Crystal & Symmetry & Case & Functional & Remark & Result & experiment \\
\hline
AuCuFe₂Bi₂ & P-4m2 & - & GGA-PBE & - & ρ_calc 11.67 g cm⁻³; avg. NN distance rNN 2.721 Å; lattice parameter along the a axis 3.852 Å; unit-cell parameter c 7.578 Å; average nearest-neighbor distance at the 5-coordinate Bi site 2.898 Å & - \\
Hf2Si3C5 & R3m & - & rev-vdW-DF2 & - & ρ_calc 6.644 g cm⁻³; avg. NN distance rNN 1.852 Å; lattice parameter along the a axis 3.066 Å; unit-cell parameter c 46.16 Å; mean first-shell distance ⟨R⟩ for the Hf site 2.087 Å & - \\
W & Im-3m & - & GGA-PBE & - & ρ_calc 18.94 g cm⁻³; avg. NN distance rNN 2.756 Å; lattice parameter along the a axis 3.183 Å; average nearest-neighbor distance at the 8-coordinate W site 2.756 Å & density = 19.3 g/cm³ (bcc, wire), a = 3.16 Å (bcc, 298 K) \\
ZrWSe2S2 & P3m1 & - & PBE+D3(BJ) & - & ρ_calc 6.675 g cm⁻³; avg. NN distance rNN 2.527 Å; lattice parameter along the a axis 3.395 Å; unit-cell parameter c 12.39 Å; average nearest-neighbor distance at the 6-coordinate Zr site 2.590 Å & - \\
Li₂MgNb₂O₇ & I4/mmm & - & GGA-PBE & - & ρ_calc 3.954 g cm⁻³; avg. NN distance rNN 2.027 Å; lattice parameter along the a axis 3.928 Å; unit-cell parameter c 18.29 Å; average nearest-neighbor distance at the 12-coordinate Mg site 2.689 Å & - \\
SnGe2Te3 & I4/mmm & - & GGA-PBEsol & - & ρ_calc 6.485 g cm⁻³; avg. NN distance rNN 2.942 Å; lattice parameter along the a axis 4.277 Å; unit-cell parameter c 18.11 Å; average nearest-neighbor distance at the 6-coordinate Te site 3.022 Å & - \\
CuSn₅O₆ & P4mm & - & r2SCAN+D3(BJ) & - & ρ_calc 6.295 g cm⁻³; avg. NN distance rNN 2.147 Å; lattice parameter along the a axis 3.800 Å; unit-cell parameter c 13.76 Å; average nearest-neighbor distance at the 4-coordinate Cu site 1.934 Å & - \\
Au6SnSb & Pmm2 & - & GGA-PBE & - & ρ_calc 14.56 g cm⁻³; average nearest-neighbor distance at the 12-coordinate Au site 3.070 Å & - \\
cubic NiRh₂O₄ & - & - & r²SCAN & not the ground state & ρ_calc 7.140 g cm⁻³; avg. NN distance rNN 1.990 Å; lattice parameter along the a axis 8.486 Å; average nearest-neighbor distance at the 4-coordinate Ni site 1.966 Å & - \\
TiTaO₄ & P-4m2 & - & LDA & - & ρ_calc 8.295 g cm⁻³; avg. NN distance rNN 1.972 Å; lattice parameter along the a axis 3.436 Å; unit-cell parameter c 4.965 Å; average nearest-neighbor distance at the 4-coordinate Ti site 1.979 Å & - \\
Si3P4 & P63 & - & GGA-PBE & - & ρ_calc 2.276 g cm⁻³; avg. NN distance rNN 2.253 Å; lattice parameter along the a axis 9.788 Å; unit-cell parameter c 3.660 Å; shortest Si–X distance (X any atom) 2.247 Å & - \\
Fe₁₃Ni₃ & P4/mmm & - & GGA-PBEsol & - & ρ_calc 8.480 g cm⁻³; avg. NN distance rNN 2.427 Å; lattice parameter along the a axis 5.592 Å; unit-cell parameter c 5.649 Å; average nearest-neighbor distance at the 8-coordinate Ni site 2.432 Å & - \\
TaWS₄ & P-6m2 & - & rev-vdW-DF2 & - & ρ_calc 7.394 g cm⁻³; avg. NN distance rNN 2.445 Å; lattice parameter along the a axis 3.250 Å; unit-cell parameter c 12.10 Å; average nearest-neighbor distance at the 3-coordinate S site 2.445 Å & - \\
Hf₂TiN₃ & P-3m1 & - & GGA-PBE & - & ρ_calc 11.18 g cm⁻³; avg. NN distance rNN 2.216 Å; lattice parameter along the a axis 3.163 Å; unit-cell parameter c 7.661 Å; average nearest-neighbor distance at the 6-coordinate Ti site 2.191 Å & - \\
SrZn2Sb2 & P-3m1 & - & r²SCAN & - & ρ_calc 5.626 g cm⁻³; avg. NN distance rNN 2.835 Å; lattice parameter along the a axis 4.511 Å; unit-cell parameter c 7.735 Å; average nearest-neighbor distance at the 6-coordinate Sr site 3.347 Å & a = 4.5, c = 7.716 Å (polycrystal, powder X-ray diffraction) \\
Pb₂B₂O₅ & P-1 & - & GGA-PBE & - & ρ_calc 6.358 g cm⁻³; avg. NN distance rNN 1.607 Å; lattice parameter along the a axis 3.919 Å; lattice parameter b 6.689 Å; unit-cell parameter c 10.60 Å; average nearest-neighbor distance at the 6-coordinate Pb site 2.607 Å & - \\
ordered Si₀.₅Ge₀.₅C₂P₄ & P-43m & - & GGA-PBE & - & ρ_calc 0.833 g cm⁻³; avg. NN distance rNN 1.729 Å; lattice parameter along the a axis 9.247 Å; mean first-shell distance ⟨R⟩ for the P site 1.624 Å & - \\
Ge₂BiGaTe₅ & P3m1 & - & rev-vdW-DF2 & - & ρ_calc 6.762 g cm⁻³; avg. NN distance rNN 2.946 Å; lattice parameter along the a axis 4.229 Å; unit-cell parameter c 16.84 Å; average nearest-neighbor distance at the 6-coordinate Bi site 3.163 Å & - \\
K2TlRuF6 & Fm-3m & - & GGA-PBE & - & ρ_calc 4.212 g cm⁻³; avg. NN distance rNN 2.326 Å; lattice parameter along the a axis 9.224 Å; average nearest-neighbor distance at the 6-coordinate Ru site 2.017 Å & - \\
SnGe & F-43m & -1% biaxial strain in the (110) plane & GGA-PBE & - & ρ_calc 5.351 g cm⁻³; avg. NN distance rNN 2.677 Å; minimum distance from Ge to its nearest neighbors 2.677 Å; maximum first-shell Ge–neighbour separation r_max 2.687 Å; relative change in the (110) interplanar spacing 0.641 % & - \\
RuMoSi₄ & Cmme & - & GGA-PBE & - & ρ_calc 6.347 g cm⁻³; avg. NN distance rNN 2.515 Å; lattice parameter along the a axis 4.531 Å; lattice parameter b 7.770 Å; unit-cell parameter c 9.194 Å; average nearest-neighbor distance at the 10-coordinate Ru site 2.620 Å & - \\
Hf₂MnCo & I4mm & - & GGA-PBEsol & - & ρ_calc 13.08 g cm⁻³; avg. NN distance rNN 2.677 Å; lattice parameter along the a axis 6.218 Å; unit-cell parameter c 12.37 Å & - \\
InGaAlAs₃ & Cm & - & GGA-PBEsol & - & ρ_calc 4.934 g cm⁻³; avg. NN distance rNN 2.480 Å; lattice parameter along the a axis 13.61 Å; lattice parameter b 4.103 Å; unit-cell parameter c 5.813 Å; lattice parameter β (conventional cell) 115.2 degrees & - \\
SnGePbSiO₈ & Imm2 & - & GGA-PBEsol & - & ρ_calc 7.120 g cm⁻³; avg. NN distance rNN 1.871 Å; lattice parameter along the a axis 6.443 Å; lattice parameter b 6.583 Å; unit-cell parameter c 6.099 Å; average nearest-neighbor distance at the 6-coordinate Pb site 2.126 Å & - \\
KScTi₂O₆ & I-42m & - & GGA-PBEsol & - & ρ_calc 4.227 g cm⁻³; avg. NN distance rNN 2.036 Å; lattice parameter along the a axis 5.278 Å; unit-cell parameter c 7.779 Å; average nearest-neighbor distance at the 12-coordinate Sc site 2.680 Å & - \\
C15 NbCr2 & Fd-3m & +3% biaxial strain in the (001) plane & GGA-PBE & - & ρ_calc 7.676 g cm⁻³; avg. NN distance rNN 2.563 Å; minimum distance from Cr to its nearest neighbors 2.444 Å; maximum first-shell Cr–neighbour separation r_max 2.527 Å; relative change in the (001) interplanar spacing -3.934 % & unstrained NbCr2 (Fd-3m): density = 7.7 g/cm³ \\
Li₂PbSiO₄ & P3₁21 & - & GGA-PBEsol & - & ρ_calc 5.612 g cm⁻³; avg. NN distance rNN 1.847 Å; lattice parameter along the a axis 5.060 Å; unit-cell parameter c 12.54 Å; average nearest-neighbor distance at the 10-coordinate Pb site 2.679 Å & - \\
Pd₂LiBi & P4/mmm & P4/mmm-ordered, unlike-pair fraction 67% & GGA-PBEsol & - & ρ_calc 10.63 g cm⁻³; avg. NN distance rNN 2.833 Å & - \\
Au₄Pd₅Sn₃ & P3m1 & - & GGA-PBEsol & - & ρ_calc 13.76 g cm⁻³; avg. NN distance rNN 2.747 Å; lattice parameter along the a axis 4.562 Å; unit-cell parameter c 11.22 Å; average nearest-neighbor distance at the 14-coordinate Pd site 2.982 Å & - \\
GaAl₂N₃ & Cm & Cm-ordered, unlike-pair fraction 44% & GGA-PBE & - & ρ_calc 4.164 g cm⁻³; avg. NN distance rNN 1.912 Å; lattice parameter along the a axis 11.58 Å; lattice parameter b 3.158 Å; unit-cell parameter c 7.477 Å; lattice parameter β (conventional cell) 104.8 degrees & - \\
TaSiC₂ & P6₃mc & - & GGA-PBEsol & - & ρ_calc 7.938 g cm⁻³; avg. NN distance rNN 1.957 Å; lattice parameter along the a axis 3.198 Å; unit-cell parameter c 22.02 Å; average nearest-neighbor distance at the 4-coordinate Ta site 2.073 Å & - \\
Ti₃Al & I4/mmm & - & GGA-PBEsol & - & ρ_calc 4.379 g cm⁻³; avg. NN distance rNN 2.780 Å; lattice parameter along the a axis 3.931 Å; unit-cell parameter c 8.371 Å; average nearest-neighbor distance at the 12-coordinate Ti site 2.841 Å & Ti3Al (P63/mmc): density = 4.2 g/cm³ \\